At the SevenNet-l3i5 (machine-learned potential) level, Cd2 Pb2 S3 Te1 in R3m (remark: without LO-TO splitting) shows a highest zone-center phonon of 248 cm-1. At the rVV10 level, carbon diselenide (CSe₂) in P4₂/mnm (at 3 GPa) (remark: without LO-TO splitting) shows a highest zone-center phonon of 1232 cm-1. According to r2SCAN, Au1 Ge1 Mg1 Zn2 in I4mm (remark: without LO-TO splitting) has a highest zone-center phonon of 240 cm-1. According to MACE-MPA-0 (machine-learned potential), Ir1 Sr3 in P6₃22 (remark: without LO-TO splitting) has a highest zone-center phonon of 146 cm-1. According to PET-OMAD-S (machine-learned potential), Be1 Ge2 P4 Sn1 in I4̄ (remark: without LO-TO splitting) has a highest zone-center phonon of 545 cm-1. At the GFN1-xTB (tight binding) level, Mo1 S7 Te1 W3 in P3m1 (remark: doubtful: it relaxed to a cell whose proportions differ from the given one's by over 8%; without LO-TO splitting) shows a highest zone-center phonon of 448 cm-1. At the PBEsol level, Hf1 Si4 Ti1 Zr4 in P4/m (remark: without LO-TO splitting) shows a highest zone-center phonon of 421 cm-1. At the PBEsol level, RbReF6 in Fm-3m (remark: without LO-TO splitting) shows a highest zone-center phonon of 676 cm-1. According to PET-MAD-S 1.6+D3(BJ) (machine-learned potential), Al4 B2 P3 Sb3 in P4̄m2 (remark: without LO-TO splitting) has a highest zone-center phonon of 585 cm-1. According to rVV10, C28H12F4N4O2S2 in P-1 (remark: without LO-TO splitting) has a highest zone-center phonon of 3125 cm-1. At the PBEsol level, Y5N3O3 in Pmm2 (remark: without LO-TO splitting) shows a highest zone-center phonon of 703 cm-1. According to SevenNet-0 (machine-learned potential), LaY4LuO9 in Cm (remark: without LO-TO splitting) has a highest zone-center phonon of 591 cm-1. At the vdW-DF level, Cu1 Ir1 Nb1 Ru1 in Pmmm (remark: without LO-TO splitting) shows a highest zone-center phonon of 212 cm-1. According to MACE-MPA-0+D3(BJ) (machine-learned potential), wurtz-stannite Ag2HgGeS4 in Pmn21 (remark: without LO-TO splitting) has a highest zone-center phonon of 360 cm-1. According to EAM (force field), Pd1 Pt6 Ti1 in C2/m (remark: without LO-TO splitting) has a highest zone-center phonon of 248 cm-1. According to MACE-MPA-0 (machine-learned potential), Fe1 Ge1 Hf2 in Cmcm (remark: without LO-TO splitting) has a highest zone-center phonon of 190 cm-1. According to PET-MAD-S 1.6 (machine-learned potential), Al1 In1 Mg1 S2 Te2 in C2 (remark: without LO-TO splitting) has a highest zone-center phonon of 429 cm-1. At the SevenNet-0 (machine-learned potential) level, Co3 Nb1 Si2 in P4/mmm (remark: without LO-TO splitting) shows a highest zone-center phonon of 318 cm-1. At the PET-MAD-S 1.6 (machine-learned potential) level, As2 Nb3 Sb2 Ta1 in Cm (remark: without LO-TO splitting) shows a highest zone-center phonon of 266 cm-1. At the PET-OMAD-S (machine-learned potential) level, Ge1 Pb1 Sn2 in P6̄m2 (remark: without LO-TO splitting) shows a highest zone-center phonon of 202 cm-1. According to SevenNet-0 (machine-learned potential), δ-tantalum nitride (remark: without LO-TO splitting) has a highest zone-center phonon of 407 cm-1. According to MACE-MPA-0 (machine-learned potential), MnLa2C2 in I4/mmm (remark: without LO-TO splitting) has a highest zone-center phonon of 567 cm-1. According to r2SCAN, magnesium boron nitride (Mg₃BN₃) in P4/mmm (-0.75% biaxial strain in the (100) plane) (remark: without LO-TO splitting) has a highest zone-center phonon of 1789 cm-1. According to PBEsol, Ge1 I4 Na2 in I4/mmm (remark: without LO-TO splitting) has a highest zone-center phonon of 149 cm-1. At the SevenNet-l3i5 (machine-learned potential) level, Ba2 Cu2 Ni1 O2 Se2 in I4/mmm (remark: without LO-TO splitting) shows a highest zone-center phonon of 392 cm-1. According to r2SCAN+D3(BJ), C8 O4 Te2 in Pnnm (remark: without LO-TO splitting) has a highest zone-center phonon of 1831 cm-1. According to r2SCAN, enstatite (magnesium metasilicate) (remark: without LO-TO splitting) has a highest zone-center phonon of 1151 cm-1. In the lab, MgSiO3 (Pbca) shows a highest zone-centre phonon of 1152 cm⁻¹ (60 K, polarised infrared reflectance). At the MACE-MPA-0 (machine-learned potential) level, H6 Mn1 Na1 Pb1 in F4̄3m (remark: without LO-TO splitting) shows a highest zone-center phonon of 1679 cm-1. According to HSE06+D3(BJ), Sb1 Si1 Te2 Ti2 in P4̄m2 (remark: without LO-TO splitting) has a highest zone-center phonon of 334 cm-1. According to MACE-MPA-0 (machine-learned potential), Ti2Co2In in P4/mbm (remark: without LO-TO splitting) has a highest zone-center phonon of 250 cm-1. At the MACE-MPA-0 (machine-learned potential) level, Hf5 Ni4 Rh1 in P4/mmm (remark: without LO-TO splitting) shows a highest zone-center phonon of 134 cm-1. At the PET-OMat-S (machine-learned potential) level, Cs2 F6 Li1 N1 in Fm3̄m (at 9 GPa) (remark: without LO-TO splitting) shows a highest zone-center phonon of 453 cm-1.